At the rVV10 level, GeBi3SbTe7 (space group P3m1, #156) shows a V/N of 34.4 Å³ per atom.

At the PET-MAD-S 1.6 (machine-learned potential) level, Sr2ZrSnO6 (space group I4/m, #87) shows a V/N of 13.6 Å³ per atom.

According to MEAM (force field), L12 TiPt3 (biaxial ε∥ = -0.5%, (110) plane) has a V/N of 15.3 Å³ per atom. Experimentally, unstrained TiPt3 (Pm-3m) has a volume of 14.80 Å³/atom (diffraction).

According to GGA-PBE, Ga2AlPAs2 (space group Imm2, #44) (biaxial ε∥ = -0.5%, (001) plane) has a V/N of 22.6 Å³ per atom.

According to PBEsol+SOC, ordered In0.5Ga0.5As (space group P3m1, #156) has a V/N of 25.4 Å³ per atom.

According to r²SCAN, Hf2V2CN3 (space group C2/m, #12) has a V/N of 10.4 Å³ per atom.

At the rigid-ion Morse (force field) level, MgZrO3 (space group Amm2) (remark: doubtful: it relaxed to a cell whose proportions differ from the given one's by over 8%) shows a V/N of 14.1 Å³ per atom.

At the rev-vdW-DF2 level, HgPNI2 (space group Amm2, #38) (pressure: 1 GPa) shows a V/N of 29.1 Å³ per atom.

According to LDA, Ti2CSe2 (space group I4/mmm) (at 6 GPa) has a V/N of 16.3 Å³ per atom.

According to PET-OMAD-S (machine-learned potential), Ta2Nb2C3Si (space group R3m, #160) has a V/N of 12.4 Å³ per atom.

According to GGA-PBEsol, HfZr2GeO8 (space group Pmm2, #25) has a V/N of 10.8 Å³ per atom.

According to r2SCAN+D3(BJ)+SOC, ZnO (space group F-43m, #216) has a V/N of 11.7 Å³ per atom. Experiment gives ZnO (P63mc) a volume of 11.90 Å³/atom (293 K, diffraction).